First-principles data

Nd2Te3 in Pnma by revPBE → lattice constant a 12.445 Å, lattice constant b 4.468 Å, lattice constant c 12.160 Å [observed: a = 12.186, b = 4.387, c = 11.869 Å (153 K, diffraction, on the paper's own axes)]
PbO (plumbous oxide) in P4/nmm by r²SCAN → lattice constant a 3.987 Å, lattice constant c 5.333 Å [observed: a = 3.97 Å (tP4)]
MoPt2-type VPt$_{2}$ in Immm by GGA-PBEsol → lattice constant a 2.710 Å, lattice constant b 3.779 Å, lattice constant c 8.305 Å [observed: a = 2.73, b = 3.8, c = 8.323 Å (diffraction, on the paper's own axes)]
KV$_{2}$O$_{4}$(IO$_{3}$)$_{3}$ in Ima2 by r2SCAN+rVV10 → lattice constant a 13.766 Å, lattice constant b 10.113 Å, lattice constant c 7.941 Å [observed: a = 14.136, b = 10.201, c = 8.064 Å (293 K, diffraction, on the paper's own axes)]
Li$_{2}$In$_{2}$GeS$_{6}$ in Cc by HSE06+D3 → lattice constant a 12.052 Å, lattice constant b 6.936 Å, lattice constant c 12.030 Å, cell angle β 110.62 degrees [observed: a = 12.165, b = 7.084, c = 12.131 Å (single crystal, 296 K, single-crystal diffraction, on the paper's own axes)]
Ba2YInSe5 in Cmc21 by DFT-LDA → lattice constant a 4.200 Å, lattice constant b 18.363 Å, lattice constant c 12.999 Å [observed: a = 4.252, b = 18.74, c = 13.271 Å (153 K, diffraction, on the paper's own axes)]
ottemannite ditin trisulfide by optB86b-vdW → lattice constant a 8.868 Å, lattice constant b 3.795 Å, lattice constant c 13.982 Å [observed: a = 8.878, b = 3.751, c = 14.02 Å (diffraction, on the paper's own axes)]
BiCu3S3 in P212121 by r2SCAN+D3 → lattice constant a 6.595 Å, lattice constant b 7.462 Å, lattice constant c 10.497 Å [observed: a = 6.706 Å (300 K, powder XRD, on the paper's own axes)]
YNiGe3 in Cmmm by optB86b-vdW → lattice constant a 4.081 Å, lattice constant b 21.551 Å, lattice constant c 4.069 Å [observed: a = 4.06, b = 21.529, c = 4.063 Å (SmNiGe3-type orthorhombic, powder XRD, on the paper's own axes)]
SrMn$_{2}$As$_{2}$ in P$\bar{3}$m1 by GGA-PBE → lattice constant a 4.225 Å, lattice constant c 7.273 Å [observed: a = 4.306, c = 7.315 Å (X-ray diffraction)]
Ag$_{3}$PO$_{4}$ (trisilver phosphate) in P$\bar{4}$3n by BLYP → lattice constant a 6.204 Å [observed: a = 6.004 Å (cubic, X-ray diffraction)]
LiNb$_{3}$O$_{8}$ (lithium triniobate) in P2$_{1}$/c by r2SCAN0 → lattice constant a 7.434 Å, lattice constant b 4.995 Å, lattice constant c 15.233 Å, cell angle β 107.41 degrees [observed: a = 7.459, b = 5.034, c = 15.27 Å (crystal structure determination, on the paper's own axes)]